Computed values

Calculations on CuFeNiPd (space group Pmm2) with EAM (force field) (remark: without LO-TO splitting) yield a top optical phonon of 267 cm-1. With MACE-MPA-0 (machine-learned potential), we obtain for HfO<sub>9</sub>Pb<sub>3</sub>Ti<sub>2</sub> (space group Cmmm) (remark: without LO-TO splitting) a top optical phonon of 797 cm-1. With GFN1-xTB (tight binding), we obtain for IrNi<sub>3</sub>Si<sub>8</sub> (space group P4/mmm) (remark: without LO-TO splitting) a top optical phonon of 293 cm-1. With PBEsol, we obtain for NZr (space group P6<sub>3</sub>/mmc) (-3% equibiaxial strain in (0001)) (remark: without LO-TO splitting) a top optical phonon of 647 cm-1. Calculations on half-Heusler BiCoZr (+1.5% strain along the [110] axis, no transverse cell relaxation) with PET-OMAD-S (machine-learned potential) (remark: without LO-TO splitting) yield a top optical phonon of 215 cm-1. Calculations on SrHfCu10 (space group P6/mmm) with SevenNet-l3i5 (machine-learned potential) (remark: without LO-TO splitting) yield a top optical phonon of 298 cm-1. With PET-OMat-S (machine-learned potential), we obtain for B<sub>2</sub>CoFe (space group I-4m2) (remark: without LO-TO splitting) a top optical phonon of 732 cm-1. With CHGNet 0.3.0 (machine-learned potential), we obtain for wurtzite HgS (remark: without LO-TO splitting) a top optical phonon of 299 cm-1. In experiments on HgS (P3121), the highest zone-centre phonon is 342 cm⁻¹ (Raman and infrared spectroscopy). With LDA, we obtain for In2SeS (space group P-6m2) (remark: without LO-TO splitting) a top optical phonon of 285 cm-1. Calculations on Co<sub>3</sub>Fe<sub>4</sub>Pd (space group Cmmm) with PET-OMat-S (machine-learned potential) (remark: without LO-TO splitting) yield a top optical phonon of 261 cm-1. With MACE-MPA-0 (machine-learned potential), we obtain for AsAuO<sub>2</sub> (space group R-3m) (remark: without LO-TO splitting) a top optical phonon of 480 cm-1. With GFN1-xTB (tight binding), we obtain for Ga<sub>2</sub>InN<sub>3</sub> (space group I-4m2) (remark: without LO-TO splitting) a top optical phonon of 472 cm-1.